Computed values

| crystal | space group | method | remark | result | experiment |
|---|---|---|---|---|---|
| NbW3S4Te4 | Pm | r²SCAN+D3(BJ) | - | mean distance from the Nb site to its 6 nearest neighbours 2.611 Å | - |
| LuCuNiGe2 | I-4m2 | r2SCAN | - | formation energy -0.56 eV per atom | - |
| Pb$_2$SeTe | P4/nmm, No. 129 | HSE06@PBE | - | computed band gap 0.69 eV | PbSe0.5Te0.5 (alloy, Fm-3m): band gap 0.3 eV (300 K, optical gap) |
| Sr$_2$Se$_3$ | P$\bar{1}$, No. 2 | PBEsol | without LO-TO splitting | highest zone-center phonon frequency 167 cm⁻¹ | - |